cubic boron monophosphide by vdW-DF2 → orientation-averaged shear modulus G 158 GPa, Young's modulus (isotropic average) 349 GPa, effective isotropic Poisson ratio 0.105, C11 326 GPa, C12 57.8 GPa, C13 57.8 GPa; vs observed: shear modulus = 136 GPa, Young's modulus = 324 GPa, Poisson's ratio = 0.19, C11 = 354 GPa (single crystal, picosecond interferometry at room temperature), C12 = 100 GPa (zincblende, 298 K, Brillouin scattering)
brownmillerite-type dicalcium ferrite by AM05 → orientation-averaged shear modulus G 50.2 GPa, Young's modulus (isotropic average) 133 GPa, effective isotropic Poisson ratio 0.323, C11 184 GPa, C12 91.9 GPa, C13 87.7 GPa
half-Heusler BiPdLa by LAK → orientation-averaged shear modulus G 30.1 GPa, Young's modulus (isotropic average) 77.9 GPa, effective isotropic Poisson ratio 0.293, C11 108 GPa, C12 40.3 GPa, C13 40.3 GPa; vs observed: Young's modulus = 83 GPa (half-Heusler, polycrystal, PEM)
Be4B in P4/nmm by BEEF-vdW → orientation-averaged shear modulus G 154 GPa, Young's modulus (isotropic average) 341 GPa, effective isotropic Poisson ratio 0.106, C11 387 GPa, C12 -10.3 GPa, C13 61.8 GPa; vs observed: shear modulus = 135 GPa (ceramic, contains BeO and BeB2 impurities, some porosity), Poisson's ratio = 0.094 (ceramic, 1.5% voids)
rutile ZnF2 in P42/mnm by AM05 → orientation-averaged shear modulus G 36.6 GPa, Young's modulus (isotropic average) 98.3 GPa, effective isotropic Poisson ratio 0.342, C11 121 GPa, C12 85.5 GPa, C13 88.0 GPa; vs observed: shear modulus = 39.4 GPa, Poisson's ratio = 0.341 (rutile, 298 K, Hill average of single-crystal constants, ultrasonic pulse), C11 = 125.5 GPa, C12 = 91.8 GPa, C13 = 83 GPa
alpha-Sr3(PO4)2 in R-3m by MS2 → orientation-averaged shear modulus G 49.1 GPa, Young's modulus (isotropic average) 126 GPa, effective isotropic Poisson ratio 0.280, C11 158 GPa, C12 64.9 GPa, C13 53.9 GPa
trippkeite (copper(II) metaarsenite) by SCAN → orientation-averaged shear modulus G 17.3 GPa, Young's modulus (isotropic average) 45.3 GPa, effective isotropic Poisson ratio 0.306, C11 39.4 GPa, C12 31.3 GPa, C13 20.8 GPa
face-centered cubic elemental lead by LAK → orientation-averaged shear modulus G 9.22 GPa, Young's modulus (isotropic average) 25.2 GPa, effective isotropic Poisson ratio 0.368, C11 39.0 GPa, C12 28.4 GPa, C13 28.4 GPa; vs observed: shear modulus = 5.4 GPa, Young's modulus = 16 GPa, Poisson's ratio = 0.44 (cast), C11 = 49.66 GPa (fcc, single crystal, 296 K), C12 = 39.2 GPa (fcc, 298 K)
rutile-type nickelous fluoride by B3LYP → orientation-averaged shear modulus G 45.7 GPa, Young's modulus (isotropic average) 121 GPa, effective isotropic Poisson ratio 0.322, C11 140 GPa, C12 101 GPa, C13 83.9 GPa; vs observed: shear modulus = 45.9 GPa, Poisson's ratio = 0.331 (rutile, 300 K, Hill average from single-crystal elastic constants, ultrasonic pulse), C11 = 145 GPa (300 K, ultrasonic pulse superposition), C12 = 110.4 GPa (300 K, ultrasonic pulse superposition), C13 = 90.9 GPa (300 K, ultrasonic pulse superposition)
zinc aluminate spinel by rev-vdW-DF2 → orientation-averaged shear modulus G 104 GPa, Young's modulus (isotropic average) 264 GPa, effective isotropic Poisson ratio 0.276, C11 284 GPa, C12 152 GPa, C13 152 GPa; vs observed: shear modulus = 95.1 GPa (gahnite, Voigt-Reuss-Hill average, Brillouin scattering), Young's modulus = 242 GPa (spinel, ceramic, fully dense), C11 = 295 GPa (spinel, single crystal, 298 K, Brillouin scattering), C12 = 163 GPa (spinel, single crystal, 298 K, Brillouin scattering)
pyrite-type platinum diarsenide by HSE06+D3 → orientation-averaged shear modulus G 112 GPa, Young's modulus (isotropic average) 278 GPa, effective isotropic Poisson ratio 0.242, C11 384 GPa, C12 77.3 GPa, C13 77.3 GPa
Sr in Fm-3m by hybrid DFT (HSE06) → orientation-averaged shear modulus G 4.60 GPa, Young's modulus (isotropic average) 12.1 GPa, effective isotropic Poisson ratio 0.319, C11 14.5 GPa, C12 9.5 GPa, C13 9.5 GPa; vs observed: shear modulus = 6.08 GPa, Young's modulus = 16 GPa (fcc), Poisson's ratio = 0.28 (fcc, polycrystal, derived from measured elastic moduli), C11 = 14.7 GPa (single crystal, 298 K), C12 = 12.04 GPa (from measured phonon spectra)
C15 V2Ta by optB88-vdW → orientation-averaged shear modulus G 32.2 GPa, Young's modulus (isotropic average) 91.6 GPa, effective isotropic Poisson ratio 0.424, C11 253 GPa, C12 174 GPa, C13 174 GPa; vs observed: shear modulus = 47.8 GPa (10 K, resonant ultrasound spectroscopy), Poisson's ratio = 0.375 (300 K, resonant ultrasound spectroscopy); V2Ta (alloy, Im-3m): Young's modulus = 143.8 GPa (295 K, resonant ultrasound spectroscopy)
Ca4LaO(BO3)3 (lanthanum calcium oxoborate) in Cm by B3LYP → orientation-averaged shear modulus G 41.6 GPa, Young's modulus (isotropic average) 109 GPa, effective isotropic Poisson ratio 0.310, C11 158 GPa, C12 61.4 GPa, C13 74.0 GPa
rocksalt burnt lime in Fm-3m by r2SCAN+rVV10 → orientation-averaged shear modulus G 84.0 GPa, Young's modulus (isotropic average) 204 GPa, effective isotropic Poisson ratio 0.217, C11 242 GPa, C12 59.1 GPa, C13 59.1 GPa; vs observed: shear modulus = 81.2 GPa (cubic), Young's modulus = 200 GPa (ceramic), Poisson's ratio = 0.21 (lime), C11 = 221.89 GPa (rock salt, 298 K, sound velocities), C12 = 62 GPa
calcite CaCO3 in R-3c by DFT (r2SCAN) → orientation-averaged shear modulus G 33.7 GPa, Young's modulus (isotropic average) 89.1 GPa, effective isotropic Poisson ratio 0.322, C12 65.6 GPa, C13 60.6 GPa, C33 89.7 GPa; vs observed: shear modulus = 32 GPa (calcite), Young's modulus = 88.3 GPa (polycrystal, pressed powder compact, 8 um particles, extrapolated to zero porosity, beam bending), Poisson's ratio = 0.32 (calcite), C12 = 55.78 GPa (calcite, single crystal, 300 K), C13 = 51.1 GPa (calcite), C33 = 83.1 GPa (calcite, single crystal, 298 K)
beta-HfB2O5 by RPBE → orientation-averaged shear modulus G 125 GPa, Young's modulus (isotropic average) 312 GPa, effective isotropic Poisson ratio 0.246, C11 363 GPa, C12 121 GPa, C13 88.3 GPa
Ca2N (calcium subnitride) in R-3m by r2SCAN+D4 → orientation-averaged shear modulus G 16.1 GPa, Young's modulus (isotropic average) 42.3 GPa, effective isotropic Poisson ratio 0.310, C11 108 GPa, C12 29.6 GPa, C13 5.6 GPa
pyrite-type NiS2 in Pa-3 by optB88-vdW → orientation-averaged shear modulus G 49.1 GPa, Young's modulus (isotropic average) 126 GPa, effective isotropic Poisson ratio 0.283, C11 152 GPa, C12 69.1 GPa, C13 69.1 GPa
α-nickel sulphide by PBE+D3 (remark: D3 may have made this false) → orientation-averaged shear modulus G 21.4 GPa, Young's modulus (isotropic average) 61.3 GPa, effective isotropic Poisson ratio 0.430, C11 193 GPa, C12 146 GPa, C13 106 GPa
layered lithium cobalt dioxide by B3LYP → orientation-averaged shear modulus G 93.1 GPa, Young's modulus (isotropic average) 233 GPa, effective isotropic Poisson ratio 0.253, C11 399 GPa, C12 101 GPa, C13 57.4 GPa; vs observed: shear modulus = 80 GPa (pulse-echo ultrasound), Young's modulus = 198 GPa (pulse-echo ultrasound), Poisson's ratio = 0.24 (pulse-echo ultrasound)
V2FeO4 in Fd-3m by vdW-DF2 → orientation-averaged shear modulus G 38.3 GPa, Young's modulus (isotropic average) 107 GPa, effective isotropic Poisson ratio 0.393, C11 198 GPa, C12 150 GPa, C13 150 GPa
half-Heusler titanium cobalt antimonide by optB88-vdW → orientation-averaged shear modulus G 73.2 GPa, Young's modulus (isotropic average) 187 GPa, effective isotropic Poisson ratio 0.280, C11 257 GPa, C12 84.3 GPa, C13 84.3 GPa; vs observed: Young's modulus = 196 GPa (half-Heusler, polycrystal, PEM)
spinel-type dipotassium tetracyanozincate by vdW-DF3-opt2 → orientation-averaged shear modulus G 3.73 GPa, Young's modulus (isotropic average) 10.5 GPa, effective isotropic Poisson ratio 0.412, C11 27.0 GPa, C12 16.3 GPa, C13 16.3 GPa